{"formula": "PdHfSe2S2", "sg": "P-3m1, No. 164", "case": "temperature: 300", "xc": "Boltzmann equation in r²SCAN+rVV10", "mean lattice thermal conductivity at 300 K by the Boltzmann equation in r2SCAN [W/(m K)]": 19.99, "lattice thermal conductivity in its worst direction at 300 K by the Boltzmann equation in r2SCAN [W/(m K)]": 1.45, "share of the lattice thermal conductivity that is tunnelling between modes at 300 K by the Boltzmann equation in r2SCAN [%]": 0.0}
{"formula": "CaGa2P2", "sg": "P63/mmc", "xc": "HSE06", "computed band gap [eV]": 0.76}
{"formula": "LiAlB4", "sg": "P6/mmm", "xc": "r2SCAN", "energy of formation [eV per atom]": -0.15}
{"formula": "NbSCl", "sg": "F-43m", "xc": "vdW-DF-cx", "computed band gap [eV]": 0.00}
{"formula": "O3-NaScO2", "sg": "R-3m", "xc": "PBEsol, harmonic", "lowest optical phonon at Γ (negative if imaginary) by PBEsol [cm⁻¹]": 165, "highest phonon at Γ without the LO shift by PBEsol [cm⁻¹]": 528, "lowest phonon among the waves that double the cell (negative if imaginary) by PBEsol [cm⁻¹]": 85, "most imaginary phonon (negative, or 0 if there is none) by PBEsol [cm⁻¹]": 0, "top of the phonon spectrum by PBEsol [cm⁻¹]": 641, "mean phonon frequency by PBEsol [cm⁻¹]": 324}
{"formula": "Li2TiO3", "sg": "Imm2", "xc": "r2SCAN", "electronic permittivity": 4.58, "lowest optical vibration at Γ [cm⁻¹]": 144, "highest vibration at Γ, with the longitudinal shift [cm⁻¹]": 849}
{"formula": "Ba2LaTaO6", "sg": "R-3, No. 148", "xc": "HSE06", "energy of formation [eV per atom]": -3.19}
{"formula": "K3PtH6", "sg": "Cmmm, No. 65", "xc": "r2SCAN", "energy of formation [eV per atom]": -0.44}
{"formula": "Mg2Ru2BeB", "sg": "F222, No. 22", "xc": "r2SCAN", "net moment [μB per atom]": 0.00}
{"formula": "CaThNi8B2", "sg": "P6/mmm", "xc": "r2SCAN", "net moment [μB per atom]": 0.00}
{"formula": "orthorhombic Sr2Si", "sg": "Pnma", "xc": "r²SCAN+rVV10", "mean electron mass [electron masses]": 0.28}
{"formula": "CsKPdI6", "sg": "F-43m, No. 216", "xc": "r2SCAN", "volume [Å³ per atom]": 49.9}
{"formula": "diopside (CaMgSi2O6)", "xc": "r2SCAN", "volume [Å³ per atom]": 11.0, "measured": "volume = 10.98 Å³/atom (diffraction)"}
{"formula": "LuCoC", "sg": "P4_2/mmc, No. 131", "xc": "r²SCAN+rVV10, for the best-conducting or the mean polarisation", "energy of the lowest plasmon for the best-conducting or the mean polarisation [eV]": 17.58}
{"formula": "CuZn2RhO4", "sg": "R-3m, No. 166", "xc": "r2SCAN", "energy of formation [eV per atom]": -1.20}
{"formula": "SnGe2O6", "sg": "P-31m, No. 162", "xc": "DD-r²SCANH with spin-orbit coupling", "computed band gap [eV]": 4.73}
{"formula": "PbDyBiS4", "sg": "Pnma, No. 62", "case": "temperature: 300", "xc": "Boltzmann equation in r²SCAN", "mean lattice thermal conductivity at 300 K by the Boltzmann equation in r2SCAN [W/(m K)]": 0.74, "lattice thermal conductivity in its worst direction at 300 K by the Boltzmann equation in r2SCAN [W/(m K)]": 0.52, "ratio of the best direction's lattice thermal conductivity to the worst's at 300 K by the Boltzmann equation in r2SCAN": 2.20, "mean width of the phonons, as a share of their frequency, in r2SCAN at 300 K [%]": 6.0, "share of the lattice thermal conductivity that is tunnelling between modes in r2SCAN at 300 K [%]": 31}
{"formula": "GeIBr", "sg": "Pmmn, No. 59", "xc": "rev-vdW-DF2", "computed band gap [eV]": 1.36}
{"formula": "CaHgSn6", "sg": "Fm-3m", "xc": "r2SCAN", "energy of formation [eV per atom]": -0.04}
{"formula": "gamma-TeO2", "sg": "P212121", "xc": "r2SCAN", "energy of formation [eV per atom]": -1.06, "measured": "TeO2 (P41212): formation enthalpy = -322.7 kJ/mol"}
{"formula": "LiLaTi2O6", "sg": "C2/m, No. 12", "xc": "r2SCAN", "highest vibration at Γ, without the longitudinal shift [cm⁻¹]": 680, "strongest Raman line between 120 and 400 cm⁻¹ [cm⁻¹]": 398, "scattering efficiency of the strongest Raman line between 120 and 400 cm⁻¹ [10⁻⁹ per cm and steradian]": 155.4, "scattering efficiency of all the Raman lines between 120 and 400 cm⁻¹, longitudinal ones aside [10⁻⁹ per cm and steradian]": 246.8, "share of the strongest Raman line between 120 and 400 cm⁻¹ in the spectrum's area [%]": 12}
{"formula": "Al2SnAs2", "sg": "Pnma", "case": "temperature: 300", "xc": "PET-MAD, anharmonic (SCPH), on a structure that the potential relaxed and DFT didn't", "lowest static frequency in the superlattice at 300 K by SCPH in a learned potential [cm⁻¹]": 18, "static frequency of the softest mode that doubles the cell at 300 K by SCPH in a learned potential [cm⁻¹]": 18, "anharmonicity σ, with zero-point motion, at 300 K by SCPH in a learned potential": 0.19, "vibrational free energy at 300 K by SCPH in a learned potential [meV per atom]": -9.9, "temperature from which it is stable by SCPH in a learned potential [K]": 0.0}
{"formula": "Sb2O2(CO3)", "sg": "C222_1, No. 20", "xc": "r²SCAN+rVV10", "lowest optical vibration at Γ [cm⁻¹]": -157, "highest vibration at Γ, with the longitudinal shift [cm⁻¹]": 1503}
{"formula": "Cs2NaSbSe4", "sg": "I-42m, No. 121", "xc": "PBEsol", "energy of formation [eV per atom]": -0.81}